DFT results

hexagonal LaCu₃Si₂ (space group P6/mmm) by DFT (r2SCAN) (remark: the magnetic order is undecided) => largest atomic moment 0.06 μB, magnetisation 0.02 T, size of the spin polarisation at Fermi level 13 %
triclinic Lu₇FeW₈O₃₂ (space group P1) by r²SCAN+U => largest atomic moment 3.44 μB, magnetisation 0.02 T, lead of parallel spins over the best other order -9 meV per magnetic atom
tetragonal Bi₇FeGa₁₆S₃₂ (space group I4) by DFT (r2SCAN) => largest atomic moment 3.30 μB, magnetisation 0.03 T
perovskite-type EuRh₃B by r²SCAN+rVV10 => largest atomic moment 6.48 μB, magnetisation 0.87 T, size of the spin polarisation at Fermi level 70 %, lead of parallel spins over the best other order 45 meV per magnetic atom
rhombohedral Mg₈NiAl₁₅O₃₂ (space group R3̄m) by DFT (r2SCAN) => largest atomic moment 2.00 μB, magnetisation 0.07 T
rhombohedral Y₄BSe₃ (space group R3̄m) by DFT (r2SCAN) (remark: the magnetic order is undecided) => largest atomic moment 0.27 μB, magnetisation 0.03 T, size of the spin polarisation at Fermi level 48 %, lead of parallel spins over the best other order -2 meV per magnetic atom
Ti4SnSe8 (space group P-3m1) by r²SCAN+rVV10 (remark: the magnetic order is undecided) => largest atomic moment 0.21 μB, magnetisation 0.01 T, size of the spin polarisation at Fermi level 2 %, lead of parallel spins over the best other order -10 meV per magnetic atom
UAl5 (space group Cmmm) by DFT (r2SCAN) => largest atomic moment 2.27 μB, magnetisation 0.00 T, size of the spin polarisation at Fermi level 0.00 %, lead of parallel spins over the best other order -32 meV per magnetic atom
rhombohedral Mn₃Co₄Ga (space group R3̄m) by DFT (r2SCAN) => largest atomic moment 3.25 μB, magnetisation 0.00 T, size of the spin polarisation at Fermi level 0.00 %, lead of parallel spins over the best other order -16 meV per magnetic atom
triclinic AlW₃O₈ (space group P1̄) by r²SCAN+U => largest atomic moment 0.77 μB, magnetisation 0.00 T, lead of parallel spins over the best other order -74 meV per magnetic atom
trirutile nickel tantalate by r²SCAN+U+rVV10 => largest atomic moment 1.71 μB, magnetisation 0.00 T, lead of parallel spins over the best other order -4 meV per magnetic atom; vs lab value: ordered moment = 1.93 μB (tri-rutile, for Ni, 2 K, neutron powder diffraction)
triclinic Na₇Sr₈Mn₈PdH₄₈ (space group P1) by DFT (r2SCAN) => largest atomic moment 2.16 μB
monoclinic Mo₆Fe₃NiN₂ (space group P2₁) by DFT (r2SCAN) => largest atomic moment 2.83 μB, magnetisation 0.62 T, size of the spin polarisation at Fermi level 39 %, lead of parallel spins over the best other order 31 meV per magnetic atom
tetragonal Ti₅Co₃ (space group P4/mmm) by DFT (r2SCAN) => largest atomic moment 1.36 μB, magnetisation 0.20 T, size of the spin polarisation at Fermi level 18 %, lead of parallel spins over the best other order 16 meV per magnetic atom
ScTi (space group Pbcm) by r²SCAN+rVV10 => largest atomic moment 0.61 μB, magnetisation 0.00 T, size of the spin polarisation at Fermi level 0.00 %, lead of parallel spins over the best other order -18 meV per magnetic atom
L21 Co₂TiGe by DFT (r2SCAN) => largest atomic moment 1.20 μB, magnetisation 0.48 T, size of the spin polarisation at Fermi level 100 %, lead of parallel spins over the best other order 140 meV per magnetic atom; vs lab value: net moment = 0.497 μB/atom (roughly, at 2 K, by SQUID magnetometry, on a polycrystal)